Zr2NiSi3 [#194] / HISS / calculated band gap E_g 0.00 eV
SnAu2Cl8 [#2] / HSE06+D3(BJ) / calculated band gap E_g 1.31 eV
Nb6NiBi2 [#189], lattice fixed to that of Mn6NiBi2 / hybrid DFT (HSE06) / electronic DOS in a window of about ±0.2 eV centered on the Fermi energy 0.593 states/eV per atom
RbMnSe2 [C2/c] / DFT (PBEsol) / magnetization M 0.00 μB per atom
Ta2O5 (tantalum(V) oxide) [#59] / hybrid DFT (HSE06) / calculated band gap E_g 3.58 eV; vs lab value: Ta2O5 (phase not stated): band gap 4.2 eV (300 K)
C13H12N2O2 [#2], (001) biaxial strain, ε = +2.4% / HSE06+D3 / calculated direct gap E_g,dir 3.735 eV / direction-averaged hole mass m_h (harmonic mean) 4.878 m0 / energy relative to the unstrained structure -0.186 meV/atom / average in-plane normal stress (+ tensile, − compressive) 0.254 GPa
ordered H3In0.5Ga0.5NF3 [#8], (001) biaxial strain, ε = +1% / DFT (r2SCAN) / a-axis length 9.828 Å / b-axis lattice constant 5.750 Å / c-axis lattice parameter 5.652 Å / density 3.458 g/cm3 / nearest-neighbor distance averaged over all atoms 1.471 Å / minimum distance from H to its nearest neighbors 1.021 Å
HfSi (hafnium monosilicide) [#225] / rSCAN (remark: doubtful: it includes the strain energy of another functional's geometry) / energy per atom referenced to the Pnma structure 238.9 meV/atom
Magnéli phase V9O17, (001) biaxial strain, ε = +0.75% / DFT (r2SCAN) (remark: doubtful: the cells may differ in a second way, such as a distortion that only some of them made, so their differences needn't come from the stated change) / electronic DOS in a window of about ±0.4 eV centered on the Fermi energy 0.402 states/eV per atom / maximum atom-resolved spin moment 1.254 Bohr magnetons / energy relative to the unstrained structure 1.744 meV/atom
TiMnIrPt [#47], lattice fixed to that of TiMnCoPt / DFT (r2SCAN) (remark: doubtful: it relaxed to a cell whose proportions differ from the given one's by over 8%) / electronic DOS in a window of about ±0.2 eV centered on the Fermi energy 0.436 states/eV per atom / mean Fermi speed 4.524 10⁵ m/s / spin polarization ratio near the Fermi energy -60.77 % / maximum atom-resolved spin moment 3.757 Bohr magnetons / local orbital moment on the most magnetic species 0.023 Bohr magnetons
VCr2GaB4 [#47] / DFT (r2SCAN) (remark: doubtful: two programs disagree under PBEsol) / c-axis lattice parameter 8.039 Å / average nearest-neighbor distance at the 2-coordinate Ga site 2.230 Å
ordered Ta0.5Nb0.5CoSi2 [#115] / DFT (PBEsol) / cell volume per atom 13.1 Å3/atom
Nb4Mo2Co7 [#160], (0001) biaxial strain, ε = +3.6% / DFT (r2SCAN) / electronic DOS in a window of about ±0.4 eV centered on the Fermi energy 1.076 states/eV per atom / spin polarization ratio near the Fermi energy -17.35 % / maximum atom-resolved spin moment 1.945 Bohr magnetons
Ta7Cr [#166] / SevenNet-l3i5 (machine-learned potential) / formation energy per atom 0.06 eV/atom
RbScSSe [#160] / DFT (r2SCAN) / cell volume per atom 26.0 Å3/atom
Ge3ZrO8 [#111] / hybrid DFT (HSE06) / calculated band gap E_g 3.45 eV
Ta4SiC5 [#160] / DFT-LDA / calculated band gap E_g 0.00 eV
Fe2CrCSn [#123] / DFT (r2SCAN) / magnetization M 1.28 μB per atom
Ba2FeTaO6 [Fm-3m], P4/mmm order with 100% unlike pairs / DFT (r2SCAN) (remark: not the ground state) / density 7.541 g/cm3 / nearest-neighbor distance averaged over all atoms 2.181 Å / a-axis length 8.118 Å
FeAg3 [#221] / TM (remark: not the ground state) / cell volume per atom 15.9 Å3/atom
tetragonal strontium titanium oxide / DFT (r2SCAN) / cell volume per atom 12.0 Å3/atom; vs lab value: volume 11.84 Å³/atom (diffraction)
Ba3RuO6 [C2/m] / DFT-LDA (remark: doubtful: it includes the strain energy of another functional's geometry) / formation energy per atom -2.52 eV/atom
BaScRhO6 [#163], (0001) biaxial strain, ε = -2% / DFT (r2SCAN) (remark: doubtful: the average over energy may be far from the value at the Fermi level itself, and can even change the other way) / electronic DOS in a window of about ±0.4 eV centered on the Fermi energy 0.579 states/eV per atom / spin polarization ratio near the Fermi energy 31.49 %
Ni2Pd8Ga [C2/m], no spin / DFT (r2SCAN) / electronic DOS in a window of about ±0.4 eV centered on the Fermi energy 1.419 states/eV per atom